MgIn3 [Pm-3m]
functional: LDA+U
calculated band gap: 0.00 eV

ordered Cd<sub>0.5</sub>Zn<sub>0.5</sub>Se [R3m, No. 160]
functional: PBE+D3(BJ)
calculated band gap: 0.74 eV
measured: Cd0.5Zn0.5Se (alloy, F-43m): band gap = 2.1 eV (experimental value quoted from Adachi's 2009 compilation)

ordered WS<sub>1.5</sub>Te<sub>0.5</sub> [P3m1, No. 156], uniaxial strain ∥ [1-100]: +1%
functional: PBE0@PBE
calculated band gap: 1.62 eV

HfTiGe<sub>2</sub>O<sub>8</sub> [I-4m2, No. 119]
functional: r2SCAN
calculated band gap: 3.12 eV

α-cadmium sulfate [Pmn21, no. 31], -4.5% [001] uniaxial strain
functional: PBEsol+D3(BJ)
calculated band gap: 2.95 eV

SnO<sub>2</sub> [C222<sub>1</sub>, No. 20]
functional: RPBE+D3
calculated band gap: 2.07 eV
measured: SnO2 (rutile, P42/mnm): band gap = 3.5 eV

zinc-blende CdO
functional: PBEsol+U
calculated band gap: 0.00 eV
measured: CdO (phase not stated): band gap = 0.84 eV (indirect)

BaSrTi<sub>2</sub>O<sub>6</sub> [Pmm2, No. 25]
functional: HSE06
calculated band gap: 3.28 eV
measured: Ba0.5Sr0.5TiO3 (alloy, Pm-3m): optical gap = 3.2 eV (film, spin-coated at 8000 rpm on Si(100), annealed 850 C, reflectance Tauc plot)

ordered Hg<sub>0.25</sub>Zn<sub>0.75</sub>S [Pm, No. 6], at a pressure of 4.5 GPa
functional: HSE06@PBE
calculated band gap: 2.42 eV

AlNbO<sub>4</sub> [P-42<sub>1</sub>m, No. 113]
functional: PBE
calculated band gap: 2.77 eV

Al4PAs3 [P-43m], -2% uniaxial strain along [001]
functional: HSE06@PBE
calculated band gap: 1.85 eV

AsSbS<sub>3</sub>, two-dimensional structure
functional: HSE06
calculated band gap: 1.29 eV